Computed values

ZnSiSe3 (Cm, monoclinic) / r2SCAN+rVV10 / mass density: 4.68 g/cm³ / E_coh: 3.48 eV atom⁻¹
Cs2HgSnTe4 (Fddd, orthorhombic) / r2SCAN+rVV10 / mass density: 5.43 g/cm³ / energy relative to competing phases: 22 meV atom⁻¹ / E_coh: 2.68 eV atom⁻¹
BaPbLa2Ga2O8 (P21), (001) surface / r²SCAN / surface energy γ: 0.92 J/m2
BaSn3S4 (Pm, monoclinic) / r2SCAN+rVV10 / mass density: 4.89 g/cm³ / energy relative to competing phases: 43 meV atom⁻¹ / E_coh: 4.11 eV atom⁻¹
In2Ti9N8 (P-3m1, trigonal), spin-orbit: if heavy / r2SCAN with the coupling to phonons / γ (r2SCAN, with SOC correction if any): 34.47 mJ/(mol K²)
Sr3YO4 (I-43m, cubic) / r2SCAN+rVV10 / heat of formation: -3.05 eV atom⁻¹
(101)-oriented PtZn4 surface (I4/m, tetragonal) / r²SCAN / work function: 4.22 eV
(001)-oriented tin monoarsenide surface (C2/m, monoclinic) / r²SCAN / ionization energy: 5.17 eV
(11-20)-oriented ordered GeTe0.5Se0.5 surface (R3m, rhombohedral) / r²SCAN / surface energy γ: 0.32 J/m2
(10-10)-oriented Ta2IrAl3 surface (P6_3/mmc, hexagonal) / r²SCAN / work function: 4.03 eV
Cu2Be13Te14 (P222_1, orthorhombic) / r2SCAN+rVV10 / volume: 22.0 Å^3/atom
Tc9Ni (P2_1/m, monoclinic) / anisotropic Eliashberg theory in PBEsol / superconducting critical temperature T_c (anisotropic Migdal–Eliashberg): 4.8 K
francium hydride (Fm-3m, cubic) / an optimally tuned hybrid (PBE-based) / tuned short-range Hartree–Fock exchange fraction: 41.8 % / spread of the WF selected for tuning: 2.78 Å²
Hf3TeS5 (P31m) / r2SCAN+rVV10 / lowest optical phonon frequency at Γ: 58 1/cm / highest Γ-point phonon frequency including LO–TO splitting: 322 1/cm / birefringence in the static limit: 3.67 / lowest polar phonon frequency: 108 1/cm
NbGe (Pnma, orthorhombic) / r²SCAN / shear elastic modulus: 52 GPa / tensile modulus: 138 GPa
BAsO3 (Cc, monoclinic) / HSE / computed band-gap energy: 5.96 eV
CsGe2I6 (Fm-3m, cubic) / r²SCAN / intermediate principal plasma energy normalized to the largest: 1 / flat-surface absorptance averaged over the solar spectrum: 67 % / visible light transmission (VLT) at 200 nm film thickness: 0.00 % / plasmonic FOM (−Re ε/Im ε) at 555 nm: 0.00 / reflectance (555 nm): 42 % / difference in reflectivity between polarization directions at a wavelength of 555 nm: 0 points
(111)-oriented cubic germanium(II) selenide surface / r²SCAN (remark: perhaps lowered by a distortion) / surface energy γ: 0.19 J/m2
indium orthovanadate (Cmcm, orthorhombic) / r2SCAN+rVV10 / bulk modulus B_0: 88 GPa [experiment: bulk modulus = 69 GPa (powder, synchrotron X-ray diffraction in a diamond-anvil cell)]
Bi4InS7 (Cm, monoclinic) / r2SCAN+rVV10 / volume: 24.7 Å^3/atom
AgGaSi2P4 (I-4) / r²SCAN / bulk modulus B_0: 94 GPa
2H delafossite silver aluminium oxide / r²SCAN / maximum directional lattice thermal conductivity at room temperature from the Boltzmann transport equation with r2SCAN: 44.63 W m-1 K-1
NaBaBr3 (Cmcm, orthorhombic) / r²SCAN / computed band-gap energy: 4.72 eV
Ba4Ru3O15 (Cmc2_1, orthorhombic) / r²SCAN / mass density: 4.40 g/cm³ / energy relative to competing phases: 75 meV atom⁻¹ / E_coh: 4.88 eV atom⁻¹
BaYAlTiO6 (Cm, monoclinic) / r²SCAN / bulk modulus B_0: 147 GPa
Ga4Al2P4S3 (Cmc2_1, orthorhombic) / r2SCANh / heat of formation: -0.79 eV atom⁻¹
BaFe2O4 (P21) / r2SCAN+U / magnetization M: 0.00 Bohr magnetons per atom
(001)-oriented Th3As4 surface (P4/nmm, tetragonal) / r²SCAN / surface energy γ: 0.74 J/m2
ScZrPd6 (Fm-3m, cubic), spin-orbit: if heavy / r²SCAN / r2SCAN electron-phonon resistivity at room temperature in the lowest-resistivity direction, including any SOC correction: 5.58 micro-ohm cm / ρ_max/ρ_min over directions (r2SCAN, SOC-corrected where applicable): 1.00 / phonon-limited resistivity at 77 K from the Ziman formula (r2SCAN, including any spin-orbit correction): 0.80 micro-ohm cm / temperature coefficient of the phonon-limited resistivity at room temperature (r2SCAN, with any spin-orbit correction): 0.365 % per K / τ_Drude(300 K): 54.4 fs / r2SCAN plasma frequency: 4.01 eV
ZnCoSe2 (P-4m2, tetragonal), temperature: 300 / r²SCAN (remark: without scattering by spins) / maximum directional lattice thermal conductivity at room temperature from the Boltzmann transport equation with r2SCAN: 22.11 W m-1 K-1 / isotropic average of the lattice thermal conductivity tensor at room temperature without isotopic disorder (phonon Boltzmann equation, r2SCAN meta-GGA): 22.53 W m-1 K-1 / a-axis lattice thermal conductivity at room temperature (r2SCAN, phonon BTE): 22.11 W m-1 K-1 / phonon thermal conductivity along b at room temperature from r²SCAN Boltzmann transport calculations: 22.11 W m-1 K-1 / c-axis phonon thermal conductivity κ_ph at room temperature (Boltzmann transport equation, r²SCAN meta-GGA): 20.08 W m-1 K-1
ordered Ge0.125Si0.875O2 (Cmmm, orthorhombic) / HSE / heat of formation: -2.61 eV atom⁻¹
GeSeS (P21/c) / r²SCAN / computed minimum direct band gap: 2.34 eV